First-principles data

* monoclinic KNaCdO2 [#12]: DFT-LDA volume 16.1 Å³/atom
* Sr2Sn4Sb3As [Cm]: PET-OMAD-S (machine-learned potential) volume 30.4 Å³/atom
* monoclinic In4Al2AsPSb4 [#5], at 3 GPa: HSE06 hybrid DFT computed band gap 0.90 eV
* cubic NaAgS [#216]: HSE06 hybrid DFT formation energy -0.65 eV/atom
* tetragonal Mn2Mo [#139]: r2SCAN+SOC (remark: doubtful) magnetic moment 1.67 μB/atom
* tetragonal Co2FeSn [#123]: BLYP volume 14.3 Å³/atom
* PdPt2Al3 [P4/mmm], on the lattice of PdNi2Al3: rev-vdW-DF2 density of states within about 0.2 eV of the Fermi level 0.299 states/eV per atom
* trigonal In2GaAs2Sb [#156], -1.6% uniaxial strain along [0001]: HSE06 hybrid DFT density of states within about 0.2 eV of the Fermi level 0.036 states/eV per atom
* tetragonal Sc3ZnAl2 [#123], -1.5% biaxial strain in the (110) plane: HSEsol lowest optical phonon at the zone centre (negative if imaginary) 126.2 cm⁻¹
* rhombohedral CdZn2In2O6 [#160]: BEEF-vdW computed band gap 0.68 eV
* tetragonal SrAgLiSi2 [#119], on the lattice of SrAgCuSi2: DFT-LDA density of states within about 0.2 eV of the Fermi level 0.341 states/eV per atom
* Zn2SSe [P3m1], at 2 GPa: DFT (PBEsol) volume 20.2 Å³/atom
* orthorhombic Cs4Cu3Ag [#25], +2% biaxial strain in the (001) plane: BEEF-vdW mean in-plane stress, positive in tension 0.318 GPa
* AgBr [F-43m]: DFT-LDA (remark: doubtful: the pseudopotential, basis or grid may have caused an error) computed band gap 1.02 eV [expt.: AgBr (Fm-3m): band gap = 2.5 eV (powder, UV-vis diffuse reflectance)]
* monoclinic Rb2HfBr4I2 [#12], +1.2% uniaxial strain along [010]: r2SCAN meta-GGA volume 38.4 Å³/atom
* rhombohedral CsScSe2 [#166]: SevenNet-l3i5 (machine-learned potential) (remark: without LO-TO splitting) highest zone-center phonon 240 cm-1
* orthorhombic Zr2AgZn [#25]: PET-MAD-S 1.6 (machine-learned potential) (remark: without LO-TO splitting) highest zone-center phonon 199 cm-1
* GaAl2B2As5 [R3m], on the lattice of InAl2B2As5: DFT (PBEsol) lowest optical phonon at the zone centre (negative if imaginary) 51.30 cm⁻¹
* tetragonal ScTaP2 [#123]: HSE06 hybrid DFT formation energy -1.11 eV/atom
* rhombohedral Sc2ZnSnO6 [#146]: DFT-LDA hole mass (harmonic mean over directions) 1.750 m_e
* orthorhombic TaNbGe [#69], +2% uniaxial strain along [001]: DFT (PBEsol) (remark: without LO-TO splitting) highest zone-center phonon 305 cm-1
* rhombohedral Hg3ZnSe4 [#160]: Stillinger-Weber (force field) lowest optical phonon at the zone centre (negative if imaginary) 30.39 cm⁻¹
* monoclinic Rb2SrCd2S4 [#12], +2% biaxial strain in the (001) plane: DD-RSH-CAM computed band gap 3.52 eV
* trigonal CaMn2As2 [#164]: MS2 (remark: not the ground state) magnetic moment 1.92 μB/atom